Task: estimate the r2SCANh result for LuSiO (R3̄m).
Answer: atomic volume 16 Å^3/atom

Q: What does r2SCAN50 give for CaTe (Pm-3m)?
A: The theoretical smallest valence-to-conduction band gap at the same k-point is 2.484 eV.

Q: What does PBEsol give for TiPtPb (F4̄3m)?
A: The atomic volume is 20 Å^3/atom.

Task: estimate the vdW-DF2 result for In3TiSn2O6 (C2/c).
Answer: electronic DOS in a window of about ±0.4 eV centered on the Fermi energy 0.234 states/eV per atom

As measured, unstrained CuInS2 (chalcopyrite, I-42d) has a refractive index of 2.6.
Task: estimate the HSE06 result for CuAu-ordered copper indium sulfide (ε_biax = +1.6% in the (001) plane).
Answer: photon energy at which the absorption coefficient reaches 10 μm⁻¹ 2.801 eV, reflectivity at 589 nm 20.21 %, refractive index n (λ = 589 nm) 2.618, imaginary part of the refractive index at 589 nm 0.187, refractive index n (λ = 193 nm) 2.405 and imaginary part of the refractive index at 193 nm 1.454

Task: estimate the HISS result for Cr₃Pd (Pm3̄n).
Answer: atomic volume 12 Å^3/atom

Q: What does r2SCAN+SOC give for AuIn₂ (Fm3̄m) (under uniaxial strain of -1.5% in the [111] direction)?
A: The electronic DOS in a window of about ±0.2 eV centered on the Fermi energy is 0.325 states/eV per atom, the average Fermi velocity is 11.44 10⁵ m/s, the E_strained − E_unstrained is 0.674 meV atom⁻¹ and the uniaxial stress σ (positive in tension) is -0.960 GPa.

Task: estimate the r2SCAN result for PtRuF₆ (P312) (in the unit cell of NiRuF₆).
Answer: net spin moment 0.0 μ_B/atom

Task: estimate the LDA result for face-centered cubic argon (at p = 2 GPa) (remark: doubtful).
Answer: hole eff. mass (directional harmonic avg.) 1.454 m_e

Experimentally, CaSO4 (Cmcm) has a volume of 12.73 Å³/atom (diffraction).
Task: estimate the PBEsol result for CaSO4 (I41/a).
Answer: atomic volume 11 Å^3/atom

Task: estimate the PET-OMat-S (machine-learned potential) result for LuVO3 (Pnma).
Answer: atomic volume 11 Å^3/atom

Task: estimate the r2SCAN+rVV10 result for V₁₁Co (Immm) (remark: doubtful: the average over energy may be far from the value at the Fermi level itself, and can even change the other way).
Answer: electronic DOS in a window of about ±0.4 eV centered on the Fermi energy 1.231 states/eV per atom

Task: estimate the HISS result for Si2H4O2SSe (Pc).
Answer: theoretical smallest valence-to-conduction band gap at the same k-point 5.056 eV and hole eff. mass (directional harmonic avg.) 2.714 m_e

Task: estimate the PET-MAD-S 1.6 (machine-learned potential) result for SrMgPd₂Zn (I4̄m2) (remark: without LO-TO splitting).
Answer: highest phonon wavenumber at q = 0 (without LO–TO splitting) 266 1/cm

Task: estimate the vdW-DF2 result for I (I4/mmm).
Answer: electronic DOS in a window of about ±0.2 eV centered on the Fermi energy 0.639 states/eV per atom

Task: estimate the HISS result for LuInAl₂O₆ (P4/mmm).
Answer: theoretical VBM–CBM gap 1.7 eV

As measured, unstrained Mn3Sn (P63/mmc) has an ordered moment of 3 μB (for Mn, by neutron diffraction).
Q: What does PBEsol give for Mn₃Sn (P6₃/mmc) ([0001], [11̄00] shear strain component = +1.2%)?
A: The electronic DOS in a window of about ±0.2 eV centered on the Fermi energy is 1.044 states/eV per atom, the spin polarisation of the electronic states near the Fermi level is 23.26 %, the maximum atom-resolved spin moment is 1.660 μ_B, the E_strained − E_unstrained is 0.401 meV atom⁻¹ and the shear component of the stress tensor is 0.775 GPa.

Q: What does N12 give for Fe2Mg2OTe3 (P-4m2) (spins up-up-down-down)?
A: The net spin moment is 0.0 μ_B/atom.

Q: What does BEEF-vdW give for LaMnSiN (P4/nmm) (under uniaxial strain of -3.6% in the [001] direction)?
A: The electronic DOS in a window of about ±0.2 eV centered on the Fermi energy is 0.415 states/eV per atom, the spin polarisation of the electronic states near the Fermi level is 10.30 %, the maximum atom-resolved spin moment is 1.588 μ_B, the magnetocrystalline anisotropy per atom (positive favours an easy axis over an easy plane) is 0.036 meV atom⁻¹, the magnetocrystalline anisotropy energy density (positive for an easy axis) is 0.373 MJ/m³ and the μ_orb of the most magnetic element is 0.025 μ_B.

Task: estimate the PBEsol result for cubic perovskite LAO ((001)-plane biaxial strain: +2%, cell clamped out of plane).
Answer: E_strained − E_unstrained 12.44 meV atom⁻¹ and average in-plane normal stress (+ tensile, − compressive) 8.849 GPa

Task: estimate the LDA result for C₃H₉ClSi (P2₁/m).
Answer: electron effective mass 0.55 m_e

Q: What does LAK give for V₂WN₃ (P3) (ε_biax = -1% in the (0001) plane)?
A: The electronic DOS in a window of about ±0.4 eV centered on the Fermi energy is 0.558 states/eV per atom.

When YS (Fm-3m) is measured, the volume is 20.65 Å³/atom (diffraction).
Q: What does r2SCAN give for rock salt yttrium monosulfide (Fm3̄m)?
A: The atomic volume is 21 Å^3/atom.

Task: estimate the vdW-DF-cx result for ZrIr₂Pt (P4/mmm).
Answer: atomic volume 16 Å^3/atom

Q: What does HSE06 give for La₄SnSbTe₂ (P2/m)?
A: The bulk modulus K is 54 GPa.

Task: estimate the MACE-MPA-0 (machine-learned potential) result for MgAlGaHfO₆ (R3).
Answer: formation energy from the elements -2.9 eV per atom

Q: What does LDA give for Hf₃TaAu₈ (Immm)?
A: The electronic DOS in a window of about ±0.4 eV centered on the Fermi energy is 0.394 states/eV per atom.

Task: estimate the r2SCAN result for Ba₂GaTaO₆ (Fm3̄m).
Answer: atomic volume 13 Å^3/atom

Task: estimate the SevenNet-l3i5 (machine-learned potential) result for YSc₂As₃ (I4/mmm).
Answer: atomic volume 22 Å^3/atom

Q: What does r2SCAN give for CoNiB₂ (Pmc2₁)?
A: The electronic DOS in a window of about ±0.2 eV centered on the Fermi energy is 0.560 states/eV per atom.

Experimentally, SrTiO3 (cubic perovskite, Pm-3m) has a smallest direct gap of 3.77 eV (single crystal, 300 K, spectroscopic ellipsometry).
Task: estimate the HISS result for STO (R3̄c) (remark: doubtful).
Answer: theoretical smallest valence-to-conduction band gap at the same k-point 4.126 eV

Experiment gives CdS (greenockite, P63mc) a band gap of 2.4 eV.
Q: What does HSE06 give for cadmium sulphide (P3m1)?
A: The theoretical smallest valence-to-conduction band gap at the same k-point is 2.130 eV.